DFT results

RPBE gives a (11-20)-oriented AlAgAu surface (R3m) (slab thickness = 4.4 Å) a work function of 4.47 eV. PBE+D3(BJ) predicts that the (11-20) surface of Sn3Ge (P3m1) (4.5 Å film, hydrogen-capped) has a calculated smallest direct gap of 2.353 eV. HSE06@PBE predicts that Al2GaInO6 (Cm) has a calculated band gap of 4.48 eV. Measurements on CuZn2GaS4 (I-42m) find a = 5.363, c = 10.587 Å (299 K, diffraction). r2SCAN meta-GGA predicts that CuZn2GaS4 (I-42m) has a lattice constant a of 5.358 Å and a lattice constant c of 10.63 Å. LDA (VWN) predicts that rock-salt ZnTe (Fm-3m) (remark: doubtful) has a density of states within about 0.4 eV of the Fermi level of 0.438 states/eV per atom. As measured, BN (cubic, F-43m) has an electron affinity of -0.3 eV. GGA-PBE gives a (110)-oriented boron nitride surface (F-43m) (slab thickness = 9.0 Å) an electron affinity of 4.35 eV. GGA-PBE predicts that a (001)-oriented copper disulfide surface (Pa-3) (slab thickness = 11.6 Å) has a mean distance to the nearest neighbour of 2.166 Å, a distance between the film's outermost nuclei of 9.959 Å and a shortest distance between two atoms of 2.034 Å. BLYP predicts that ThAl2 (P6/mmm) has a density of states within about 0.2 eV of the Fermi level of 0.253 states/eV per atom and a mean Fermi velocity of 4.011 10⁵ m/s. r2SCAN meta-GGA predicts that a neutral Ti vacancy in ordered Zr0.5Ti0.5H2 (C2/m) (24-atom host supercell, chemical potentials taken from the elemental phases) has a formation energy of 2.47 eV. GGA-PBEsol predicts that the (111) surface of fluorite-type CoSi2 (Fm-3m) (6.1 Å film) has a density of states within about 0.2 eV of the Fermi level of 0.547 states/eV per atom. GGA-PBE predicts that a (100)-oriented MnPBr surface (Pca2_1) (slab thickness = 11.7 Å) (remark: not the ground state) has a surface energy of -0.37 J/m². r2SCAN meta-GGA predicts that a (0001) film of Au2InGa2 (about 13 Å thick (on the ordered crystal's own axes), with Sn for the outermost Ga) has a work function of 4.24 eV. GGA-PBEsol predicts that a film, in (001) orientation, of lithium bromide (~14 Å thick, outermost Li replaced by Ag) has a mean distance to the nearest neighbour of 2.704 Å, a height between the outermost atoms of 11.46 Å and a distance from a replaced site to the nearest atom of the rest of the film of 2.717 Å. DFT-LDA gives Ge at the Sb position in Al2Ga4As5Sb (Pm) (substituted fraction x = 1/4) (remark: doubtful: it includes the strain energy of another functional's geometry) a substitution energy of 0.63 eV. SevenNet-0+D3(BJ) (machine-learned potential) gives a free-standing 2D crystal of Ge3Si3P4As2 (Cm) (2L) a cleavage energy of 0.42 J/m². GGA-PBE predicts that BaSrCaMoO6 (F-43m) (remark: doubtful) has a mean electron effective mass of 0.88 electron masses. PET-MAD-S 1.6 (machine-learned potential) gives a (100)-oriented Ti2CN surface (Pmmn) (slab thickness = 7.5 Å) a surface energy of 3.58 J/m². GGA-PBEsol gives a film, in (110) orientation, of lithium zinc nitride (roughly 10 angstroms thick) an ionization potential of 3.72 eV. HSE06@PBE predicts that a (010)-oriented AlGa3P2As2 surface (Cm) (slab thickness = 5.9 Å) has a calculated smallest direct gap of 1.121 eV. GGA-PBE gives Sn2Pb3S2Se3 (R-3m) a lattice constant a of 4.292 Å, a lattice constant c of 52.60 Å, a density of 6.888 g/cm³, a mean distance to the nearest neighbour of 3.015 Å and a shortest distance between two atoms of 2.953 Å. GGA-PBEsol predicts that GaAl3Rb4O8 (P-4m2) (remark: doubtful: the cell and its end members may not have kept one structure) has an energy of mixing from RbAlO2 and RbGaO2 in the Fd-3m structure of -0.681 meV/atom. WC predicts that the (001) surface of rock-salt LaP (Fm-3m) (15.1 Å film) (remark: doubtful: it includes the strain energy of another functional's geometry) has a surface energy of 0.69 J/m². Stillinger-Weber (force field) gives Cd3ZnTeSe3 (R3m) a shear modulus (Hill average) of 28.78 GPa, a Young's modulus (Hill average) of 73.54 GPa, a highest zone-centre vibration of the computed cell of 290.7 cm⁻¹, an energy of mixing from Cd3ZnTe4 and Cd3ZnSe4 in the P-43m structure of 13.14 meV/atom, a Poisson's ratio (Hill average) of 0.278 and a longitudinal speed of sound in a polycrystal of 4.047 km/s. r2SCAN+SOC predicts that Th3YP7Cl (Pm) (middle impurity pair) (remark: doubtful: it includes the strain energy of another functional's geometry) has an interaction energy of the pair (negative for attraction) of 0.356 eV. DFT-LDA gives Si4Ge3C (P-43m) a density of states within about 0.4 eV of the Fermi level of 0.080 states/eV per atom and an energy of mixing from SiC and SiGe in the F-43m structure of 265.3 meV/atom. GGA-PBEsol gives a neutral Li interstitial in ordered Ga0.75Al0.25N (P3m1) (biaxial ε_∥ = +3% on (0001), 32 atoms/cell) a largest shift of a host atom of 0.109 Å. In the lab, CuO (C2/c) shows a work function of 5.34 eV (photoelectric threshold of semiconductor, surface possibly not fully clean). RPBE gives a (101)-oriented cupric oxide surface (P4_2/mmc) (slab thickness = 5.1 Å) a work function of 5.42 eV. GGA-PBEsol predicts that O at the N position (site 3 of 3) in ordered Hf0.4Zr0.6N (R-3m) (doped with 6.67% oxygen) has a density of states within about 0.4 eV of the Fermi level of 0.318 states/eV per atom. WC predicts that the (010) surface of InGa2Al3As6 (Cm) (12.2 Å film) has an ionization potential of 5.08 eV. revPBE+U gives SnPbZrTiO6 (R3m) a volume of 14.2 Å³ per atom. r2SCAN meta-GGA predicts that a neutral Ge vacancy in Mg2GeSiO6 (R3) (40-atom host supercell, chemical potentials taken from the elemental phases) (remark: doubtful: it includes the strain energy of another functional's geometry) has a formation energy of 10.80 eV. MACE-MPA-0+D3(BJ) (machine-learned potential) gives a neutral Cd antisite on the Zn site (site 2 of 3) in ordered Cd0.25Zn0.75O (P3m1) (32-atom host supercell, chemical potentials taken from the elemental phases) a formation energy of 0.98 eV.